Calculated properties

Task: estimate the PET-OMat-S (machine-learned potential) result for CoNiGeSi (space group P4mm) (-1.5% biaxial strain in the (100) plane).
Answer: volume 12 Å^3/atom

In experiments on unstrained Sr2RuO4 (I4/mmm), the volume is 13.64 Å³/atom (diffraction).
Task: estimate the CHGNet 0.3.0 (machine-learned potential) result for layered perovskite Sr2RuO4 (-4.5% biaxial strain parallel to (001)).
Answer: volume 13 Å^3/atom